DFT results

compound & space group & case & theory & volume [Å³/atom] & measured \\
\hline
Cd2SSe & P63mc & - & Stillinger-Weber (force field) & 26.2 & - \\
InAl$_2$P$_3$ & I$\bar{4}$m2 & uniaxial [001] strain of +2% & r2SCAN meta-GGA & 22.2 & - \\
PbCd$_4$Se$_5$ & Imm2 & - & r2SCAN meta-GGA & 30.8 & - \\
CuAuCdGeTe$_4$ & I$\bar{4}$ & - & DFT-LDA & 28.3 & - \\
Ti$_3$RhZn$_2$ & P4mm & - & r2SCAN meta-GGA & 15.2 & - \\
Zn$_3$Al$_3$Sb$_2$AsSe$_3$ & Cm & - & vdW-DF3-opt2 & 25.1 & - \\
ordered In$_{0.2}$Al$_{0.8}$Sb & I$\bar{4}$m2 & - & DFT (PBEsol) & 30.2 & - \\
PbHg$_2$ZnTe$_4$ & P$\bar{4}$m2 & - & DFT-LDA & 34.1 & - \\
TaGe & P$\bar{6}$m2 & - & HSE12s+SOC & 16.7 & - \\
LiRu & P$\bar{6}$m2 & - & r2SCAN meta-GGA & 13.4 & - \\
V$_4$SiC$_2$S & P$\bar{6}$m2 & - & DFT (PBEsol) & 11.0 & - \\
InGa$_3$NAs$_3$ & Pm & (010) biaxial strain, ε = +2% & DFT-LDA & 20.6 & - \\
LaRhAs & I4$_1$md & (001) biaxial strain, ε = -2.25% & rVV10 & 22.5 & unstrained LaRhAs (I41md): volume = 21.84 Å³/atom (diffraction) \\
B$_3$PAsSb & P3m1 & - & LAK & 14.9 & - \\
La2IrGaSb & P4/mmm & - & r2SCAN meta-GGA & 29.3 & - \\
Ti3Fe2Zn & P4/mmm & at 7.5 GPa & SevenNet-l3i5 (machine-learned potential) & 13.1 & - \\